We ran rev-vdW-DF2 on SnPt4S3Se7 in P3m1, #156 (-2.25% biaxial strain in the (0001) plane, other dimensions held) and found that its mean density of states in a window of roughly ±0.4 eV centred on EF is 0.245 states/eV per atom, its elastic strain energy is 15.08 meV/atom and its mean in-plane stress (negative in compression) is -5.303 GPa.
We ran SOGGA on Ni2Mo3O8 in P63mc (+2% uniaxial strain along [0001], other dimensions held) (remark: doubtful: a label or description may not fit the structure that was computed) and found that its mean density of states in a window of roughly ±0.4 eV centred on EF is 0.408 states/eV per atom, its spin polarisation in the vicinity of the Fermi level is -47.77 % and its highest spin moment of any atom is 1.485 μB. In experiments on unstrained Ni2Mo3O8 (hexagonal, polar honeycomb M2Mo3O8 type, P63mc), the ordered moment is 1.47 μB (single crystal, for Ni, 2 K, single-crystal neutron diffraction).
We ran v2-sregTM on CaMg2Hf9N3 in P-3m1 and found that its mean density of states in a window of roughly ±0.4 eV centred on EF is 0.609 states/eV per atom.
When Pd8SbP2 in C2/m (-0.75% biaxial strain in the (100) plane) is calculated with LDA, the mean density of states in a window of roughly ±0.4 eV centred on EF is 0.388 states/eV per atom.
We ran r2SCAN+rVV10 on Sc2NiIn8 in P4/mmm and found that its mean density of states in a window of roughly ±0.4 eV centred on EF is 0.387 states/eV per atom.
We ran LDA on TiNi3Ge2 in P6_3/mmc, #194 and found that its mean density of states in a window of roughly ±0.4 eV centred on EF is 0.715 states/eV per atom.
When Ba3NbFe2S9 in P-3m1, #164 is calculated with r2SCAN, the mean density of states in a window of roughly ±0.4 eV centred on EF is 0.434 states/eV per atom, the spin polarisation in the vicinity of the Fermi level is -25.13 % and the highest spin moment of any atom is 3.507 μB.
When ReWSe4 in P-3m1 is calculated with LDA+SOC, the mean density of states in a window of roughly ±0.4 eV centred on EF is 0.482 states/eV per atom.
When Sc6NiPt3Cu6 in P-6 is calculated with PBEsol, the mean density of states in a window of roughly ±0.4 eV centred on EF is 0.698 states/eV per atom.
When HfNbCS in P-3m1, #164 is calculated with LDA, the mean density of states in a window of roughly ±0.4 eV centred on EF is 0.335 states/eV per atom.
We ran PBEsol on Ba3Sr3Pb2SbGe3 in C2 and found that its mean density of states in a window of roughly ±0.4 eV centred on EF is 0.544 states/eV per atom.
We ran LDA on ordered HfS0.4Se1.2Te0.4 in P3m1, #156 (+2.4% biaxial strain in the (0001) plane, other dimensions held) and found that its mean density of states in a window of roughly ±0.4 eV centred on EF is 0.220 states/eV per atom.
We ran rVV10 on WReS2Te2 in Cm, #8 (at 6 GPa) and found that its mean density of states in a window of roughly ±0.4 eV centred on EF is 0.239 states/eV per atom.
When YTiAu6 in P1, #1 is calculated with HSE06, the mean density of states in a window of roughly ±0.4 eV centred on EF is 0.388 states/eV per atom.
When Ru13Sn3 in Pm-3m, #221 (on the lattice of Fe13Sn3) is calculated with PBEsol, the mean density of states in a window of roughly ±0.4 eV centred on EF is 1.374 states/eV per atom, the spin polarisation in the vicinity of the Fermi level is -3.60 % and the highest spin moment of any atom is 0.926 μB.
We ran PBEsol on Ni5Sn in C2/m (no spin) and found that its mean density of states in a window of roughly ±0.4 eV centred on EF is 1.482 states/eV per atom and its total energy minus that of the run with ferromagnetic starting moments is 0.01 meV per Ni atom.
When Sc4ZrSe in C2/c, #15 is calculated with r2SCAN, the mean density of states in a window of roughly ±0.4 eV centred on EF is 0.971 states/eV per atom.
When Li9Mg2CdO3 in P-3m1 is calculated with OFR2, the mean density of states in a window of roughly ±0.4 eV centred on EF is 0.394 states/eV per atom.
When Hf3Ta2SbN6 in P3m1 (on the lattice of Hf3Ta2WN6) is calculated with HSE06, the mean density of states in a window of roughly ±0.4 eV centred on EF is 0.175 states/eV per atom.
We ran r2SCAN on ordered ZrSe1.2Te0.8 in P-3m1, #164 and found that its mean density of states in a window of roughly ±0.4 eV centred on EF is 0.232 states/eV per atom.
We ran v2-sregTM on RhCo2Ir9 in P4/mmm, #123 and found that its mean density of states in a window of roughly ±0.4 eV centred on EF is 1.264 states/eV per atom.
We ran LDA on HfZr2Ru4Ge4 in Immm, #71 and found that its mean density of states in a window of roughly ±0.4 eV centred on EF is 0.681 states/eV per atom.
We ran BEEF-vdW on Hf3Co2Ru2Si5 in Pmm2 (on the lattice of Hf3Co2Ni2Si5) and found that its mean density of states in a window of roughly ±0.4 eV centred on EF is 0.471 states/eV per atom.
When Mg2ZnAl in P21/m (P21/m order with 0% unlike pairs) is calculated with LDA, the mean density of states in a window of roughly ±0.4 eV centred on EF is 0.351 states/eV per atom.